Calculated properties

r²SCAN+D3(BJ) run on BiSbSTe2 [R3m, no. 160], 2D sheet, 1-layer-thick film (remark: doubtful) finished: CBM depth below vacuum = 3.96 eV
hybrid DFT (HSE06) run on In5GaN6 (10-10) surface [P31m, no. 157], 15.6 Å thin film finished: E_vac − E_VBM = 5.68 eV
DFT (PBE) run on L12 Fe3Pd (111) surface [Pm-3m, no. 221], 4.3 Å thin film finished: average distance from each atom to its closest neighbor = 2.582 Å, film thickness measured between the outermost atomic centers = 2.204 Å, min. internuclear distance = 2.561 Å
DFT (PBE) run on Ag3In2 [R-3m] finished: ΔE_f = 0.03 eV atom⁻¹
DFT (PBE) run on ordered GaP0.25As0.5Sb0.25 (010) surface [Cm, no. 8], 6.2 Å thin film finished: CBM depth below vacuum = 4.69 eV
DFT (PBEsol) run on TiMoN2 [P-6, no. 174], hafnium substituting for titanium (Hf_Ti) (site 1 of 3), dopant: Hf, 11.1% finished: DOS near E_F (about ±0.4 eV) = 0.193 states/eV per atom
DFT-LDA run on BN [P-6m2], sheet, 1 layer finished: computed energy gap = 4.60 eV [measured: BN (P-6m2): optical gap 5.83 eV (film, 1 layer, UV-vis absorption)]
DFT (PBE) run on TiTaSiGe [Pmn2_1, no. 31] finished: cell length a = 3.489 Å, unit-cell edge length b = 7.780 Å, c = 4.774 Å, mass density = 8.446 g/cm3, average distance from each atom to its closest neighbor = 2.600 Å, min. internuclear distance = 2.548 Å
WC run on fcc Mg (311) surface, 6.8 Å thin film (remark: doubtful: it includes the strain energy of another functional's geometry) finished: specific surface energy = 0.81 J m-2 [measured: Mg (P63/mmc): mean surface energy 0.79 J/m²]
vdW-DF2 run on B2NP [R3m, no. 160] finished: computed energy gap = 0.86 eV
DFT (PBE) run on chalcopyrite CuGaS2 [I-42d] finished: cell length a = 5.395 Å, c = 10.69 Å, mass density = 4.213 g/cm3, average distance from each atom to its closest neighbor = 2.324 Å, min. internuclear distance = 2.319 Å [measured: a = 5.35, c = 10.46 Å (chalcopyrite, 298 K), density 4.4 g/cm³ (gallite, calculated from lattice constants, X-ray cell)]
DFT (PBE) run on AuCrS2 (11-20) surface [R-3m, no. 166], 5.3 Å thin film finished: net spin moment = 0.75 Bohr magnetons per atom
DFT (PBE) run on ordered Hf0.5Zr1.5Au3In3 [I-42m, no. 121] finished: DOS near E_F (about ±0.4 eV) = 0.648 states/eV per atom
DFT-LDA run on ordered Hg0.75Zn0.25Se0.5Te0.5 [Cm, no. 8] finished: average volume per atom = 29.1 Å³/atom
DFT-LDA run on stishovite (SiO2) [P42/mnm], N substituting for O, 12.5% N (remark: doubtful: the moment doesn't fit the electron count, so bands are partly filled on this k-mesh) finished: total spin magnetic moment of the cell = 0.875 μB, highest spin moment of any atom = 0.469 μB
DFT (PBE) run on 2H-AlP, neutral phosphorus vacancy (V_P), 36-atom simulation cell (remark: doubtful) finished: total spin magnetic moment of the cell = 0.248 μB, highest spin moment of any atom = 0.062 μB